Crystal & Space group & System & Functional & Remark & Result & experiment \\
\hline
GeNi$_4$Zn$_3$ & Fmmm, #69 & - & PBEsol & - & reflectivity R(λ = 589 nm) 53.39 %; real part of the complex refractive index at 589 nm 1.993; absorption index k at 589 nm 2.854; real part of the complex refractive index at 193 nm 1.672; absorption index k at 193 nm 2.339 & - \\
Cu$_4$YZn$_2$(101) & I4/mmm, #139 & thickness t = 3.9 Å & HISS & - & mean density of states in a window of roughly ±0.2 eV centred on E$_F$ 0.413 states/eV per atom & - \\
K$_2$Cr$_2$O$_7$ (bichromate of potash) & C2/c, #15 & S dopant on a Cr site ($\mathrm{S_{Cr}}$), 1 of 8 replaced & rSCAN & doubtful: it includes the strain energy of another functional's geometry & substitutional energy 0.36 eV & - \\
ordered Mg$_{1.5}$Zn$_{1.5}$La & R3m, #160 & - & r2SCAN & - & cell volume per atom 23.0 A^3/atom & - \\
AlCoFe$_4$(110) & P4/mmm, #123 & thickness t = 7.9 Å & PET-OMat-S (machine-learned potential) & - & γ$_{surf}$ 2.21 J m⁻² & - \\
AgCrP$_2$S$_6$ (silver chromium thiophosphate) & P2/c, #13 & - & HSE06 & not the ground state & hole effective mass (harmonic mean over directions) 1.660 m0; largest on-site spin moment 2.977 μB & - \\
As$_2$BaO$_8$V(100) & C2/m, #12 & thickness t = 4.1 Å & PBEsol & - & vacuum work function 6.42 eV & - \\
Al$_4$Au$_3$GaLa$_2$ & P-4m2, #115 & neutral vacant La site ($\mathrm{Va_{La}}$), cell size N$_{atoms}$ = 30 & HSE06 & - & mean density of states in a window of roughly ±0.4 eV centred on E$_F$ 0.374 states/eV per atom & - \\
BaMn$_2$O$_{14}$Si$_4$Sr$_2$ & C2, #5 & - & PBEsol & - & cell volume per atom 12.7 A^3/atom & volume 12.64 Å³/atom (diffraction) \\
Al$_3$Fe$_4$V & P4/mmm, #123 & neutral vacant vanadium site ($\mathrm{Va_{V}}$), 32-atom host supercell, chemical potentials taken from the elemental phases & PET-OMat-S (machine-learned potential) & - & E$_f$ 3.67 eV & - \\
Cr3Si-type trimolybdenum silicide & - & Rh dopant on a Mo site ($\mathrm{Rh_{Mo}}$), 1 of 24 replaced & SOGGA & - & mean density of states in a window of roughly ±0.4 eV centred on E$_F$ 0.534 states/eV per atom & - \\
Au$_4$Mg$_3$Pd$_2$Zn$_3$ & Imm2, #44 & - & PBEsol & - & formation energy per atom -0.49 eV per atom & - \\
monoclinic Pt$_3$Si & - & Au dopant on a Pt site ($\mathrm{Au_{Pt}}$) (site 1 of 3), 1 of 24 replaced & LDA & - & mean density of states in a window of roughly ±0.4 eV centred on E$_F$ 0.322 states/eV per atom & - \\
Ag$_2$AuMg$_3$ & - & (101) slab, parent-cubic {310} orientation, thickness of about 9 Å, with replacement of the outermost silver by copper & r2SCAN & - & mean density of states in a window of roughly ±0.2 eV centred on E$_F$ 0.345 states/eV per atom & - \\
Y4Ag3Zn & P4/mmm & (110) surface, 12.6 Å film & vdW-DF2 & - & vacuum work function 3.71 eV & - \\
Ca2Ru2O7 & I41/amd & Pb substituting for Ru, 1 in 8 & r2SCAN & - & unit-cell parameter a 7.255 Å; c 10.28 Å; average of the 6 shortest interatomic distances from the doping site 2.159 Å; volume change per atom 2.553 % & - \\